{"compound": "CsNbB2O6", "space_group": "Pmn21", "lab value": "volume 14.58 Å³/atom (diffraction)", "method": "HSE06+D3", "cell volume per atom [Å3/atom]": 14.4}
{"compound": "LiSb3O8", "space_group": "P21/c", "method": "DD-r2SCANH with spin-orbit coupling", "calculated band gap [eV]": 4.21}
{"compound": "BaBiO(BO3)", "space_group": "Pnma", "method": "G0W0@r2SCAN", "calculated G₀W₀ quasiparticle band gap [eV]": 5.65}
{"compound": "double perovskite Ba2MgUO6", "system": "(111) slab", "method": "r2SCAN", "E_surf [J m⁻²]": 1.07}
{"compound": "Pb3GeO5", "space_group": "P21", "lab value": "volume 16.69 Å³/atom (diffraction)", "method": "r2SCAN+rVV10", "cell volume per atom [Å3/atom]": 16.6}
{"compound": "Rh4 Sb1 Sn1", "space_group": "Cmcm", "method": "r2SCAN", "ΔEf [eV atom⁻¹]": -0.34}
{"compound": "Ag1 F64 H16 Na15 Pt8", "space_group": "C2", "method": "r2SCAN", "cell volume per atom [Å3/atom]": 11.5}
{"compound": "Ca2CdP2", "space_group": "Cmc21", "method": "r2SCAN", "volumetric mass density [g/cm³]": 3.56, "energy above the lowest-energy combination of other phases [meV per atom]": -49, "cohesive energy per atom [eV atom⁻¹]": 3.49}
{"compound": "Ti2CuSi2", "space_group": "P4/mbm", "system": "(221) surface", "method": "r2SCAN", "electron work function [eV]": 4.39}
{"compound": "Cd3 S4 Zn1", "space_group": "P-43m", "method": "DD-r2SCANH with spin-orbit coupling", "calculated band gap [eV]": 2.86}
{"compound": "SrLa8Hf15Ir16", "space_group": "P-4m2", "method": "PBEsol", "volumetric mass density [g/cm³]": 13.03, "energy above the lowest-energy combination of other phases [meV per atom]": 54, "Fermi-level density of states [per eV per atom]": 0.81}
{"compound": "P3 Sb1 Sn2 Zn2", "space_group": "C2", "method": "r2SCAN+rVV10", "volumetric mass density [g/cm³]": 4.98, "energy above the lowest-energy combination of other phases [meV per atom]": 32, "cohesive energy per atom [eV atom⁻¹]": 3.15}
{"compound": "PrNiZn", "space_group": "P-62m", "system": "(20-21) surface, no spin", "method": "r2SCAN", "E_surf [J m⁻²]": 1.13}
{"compound": "Bi1 O32 Zr15", "space_group": "P1", "method": "PBE0", "remark": "the magnetic order is undecided", "largest atomic magnetic moment [μ_B]": 0.14, "magnetization [T]": 0.02}
{"compound": "Ba2 Cu4 O8 Th1", "space_group": "Cmmm", "method": "r2SCAN", "shear modulus μ [GPa]": 51, "elastic modulus [GPa]": 134}
{"compound": "Ta2SiC", "space_group": "P63/mmc", "system": "dilute Zr solute", "method": "r2SCAN", "Zr solution enthalpy [eV]": -1.42, "Zr dissolution enthalpy under solute-saturated conditions [eV]": 0.63, "V(cell with one Zr solute) − V(pristine cell) [Å^3]": 3.9}
{"compound": "Ga1 Mn1 V6", "space_group": "R-3m", "method": "r2SCAN", "total magnetic moment per atom [μ_B/atom]": 0.00}
{"compound": "Ca2 Pd2 Sb1", "space_group": "C2/c", "system": "(11-1) slab", "method": "r2SCAN", "E_surf [J m⁻²]": 0.90}
{"compound": "As1 In2 Sb1", "space_group": "P-4m2", "method": "r2SCAN+rVV10", "ΔEf [eV atom⁻¹]": -0.26}
{"compound": "Au3 Hf1 Te4", "space_group": "P-43m", "method": "r2SCAN", "shear modulus μ [GPa]": 14, "elastic modulus [GPa]": 36}
{"compound": "Al3 As2 Cu1 Te2", "space_group": "P-4m2", "method": "HSE06", "cell volume per atom [Å3/atom]": 25.2}
{"compound": "hexagonal Bi2Ge2Te5", "space_group": "P-3m1", "method": "HSE06", "calculated smallest direct gap [eV]": 1.09, "calculated band gap with SOC [eV]": 0.19}
{"compound": "Ba3 N3 Os1", "space_group": "P63/m", "method": "r2SCAN", "largest atomic magnetic moment [μ_B]": 0.50, "magnetization [T]": 0.00, "energy advantage of parallel spin alignment over the best alternative arrangement [meV per magnetic atom]": -52}
{"compound": "Nd2 Ni12 P7", "space_group": "P-6", "system": "(10-10) slab, without spin polarization", "method": "r2SCAN", "E_surf [J m⁻²]": 1.28}
{"compound": "bilayer Ruddlesden–Popper LNO327", "space_group": "Cmcm", "system": "(511) slab", "method": "r2SCAN", "E_surf [J m⁻²]": 1.18}
{"compound": "Li2ZnSnO4", "space_group": "I-4m2", "system": "(100) surface", "method": "PET-MAD, on structures that it relaxed and DFT didn't", "remark": "on (100), with the saddle 0.29 eV below the gas", "dissociative adsorption barrier of gas-phase NH3 (MLIP, on MLIP-relaxed structures) [eV]": 0.00}
{"compound": "Au7 Bi1 O32 Sr20", "space_group": "I-42m", "system": "start: r²SCAN", "method": "GW (G0W0@r2SCAN)", "calculated band gap [eV]": 1.77}
{"compound": "Fe1 Mn1 Sn4", "space_group": "I422", "method": "r2SCAN", "lowest E_f (antisite pair) [eV]": 0.02}
{"compound": "Bi2 Pd2 Sr1", "space_group": "P21/m", "system": "(010) slab", "method": "r2SCAN+rVV10", "E_surf [J m⁻²]": 0.80}
{"compound": "PbZn15Ge16O48", "space_group": "R3", "method": "r2SCAN, without spin-orbit coupling, at 300 K", "electron DOS mass [m0]": 0.35, "DOS effective mass md* for holes [m0]": 10.17}
{"compound": "SbSi2Te4", "space_group": "C2/m", "method": "r2SCAN+rVV10", "calculated band gap [eV]": 0.00}
{"compound": "As1 S3 Sb1", "space_group": "P21/c", "method": "r2SCAN+rVV10", "calculated smallest direct gap [eV]": 2.14}